compound & space group & case & functional & remark & result & measured \\
\hline
Na$_2$Pd$_9$Hg intermetallic & P4/mmm, tetragonal & (112)-oriented surface & r2SCAN & - & E$_{vac}$ − E$_F$ 4.05 eV & - \\
RbK2NaIn4O8 & R-3m, No. 166 & - & r2SCANh & - & formation energy from the elements -1.80 eV per atom & - \\
Ag8Cu7InAl16S32 & Cm & - & r2SCANh & - & magnetic moment 0.00 μB/atom & - \\
GaGeO2(AsO4) & C2 & (100) surface & HSE06, as a correction to r2SCAN+rVV10 & a learned potential puts a cut that couldn't be used 0.86 J/m² lower & IP_HSE06 9.21 eV; HSE06 electron affinity of the most stable surface 4.24 eV & - \\
calcium palladium oxide CaPdO$_2$ & P4/mmm, tetragonal & - & r2SCAN & - & shear modulus μ 56 GPa; Young's modulus 148 GPa & - \\
gamma′-vanadium pentoxide & Pnma, orthorhombic & - & r2SCAN & - & calculated minimum direct band gap 2.25 eV & V2O5 (Pmmn): smallest direct gap = 2.3 eV (powder, diffuse reflectance) \\
Zr4CN3 & Pm-3m & - & r2SCAN & - & crystallographic density D$_x$ 7.07 g cm⁻³; formation energy with respect to competing phases 5 meV/atom; E$_{coh}$ 7.33 eV per atom; electronic density of states at the Fermi level N(E$_F$) 0.29 per eV per atom & - \\
CsPrF4 & Pnma & - & r2SCAN+rVV10 & - & shear modulus μ 28 GPa; Young's modulus 73 GPa & - \\
RuB$_2$ (ruthenium diboride) & C2/m, monoclinic & - & r2SCAN & - & cell volume per atom 9.0 Å³ per atom & RuB2 (Pmmn): volume = 8.97 Å³/atom (diffraction) \\
Zn$_4$Mo$_4$O$_{15}$(O$_2$) & Cm, monoclinic & - & r2SCAN & - & crystallographic density D$_x$ 4.73 g cm⁻³; E$_{coh}$ 4.90 eV per atom & - \\
manganese gallium nitride Mn$_5$Ga$_2$N & Cmmm, orthorhombic & - & r2SCAN & - & formation energy from the elements -0.30 eV per atom & - \\
thallium terbium sulfide TlTbS$_2$ & R$\bar{3}$m, rhombohedral & (0001)-oriented surface & r2SCAN+rVV10 & - & surface energy σ 0.33 J/m^2 & - \\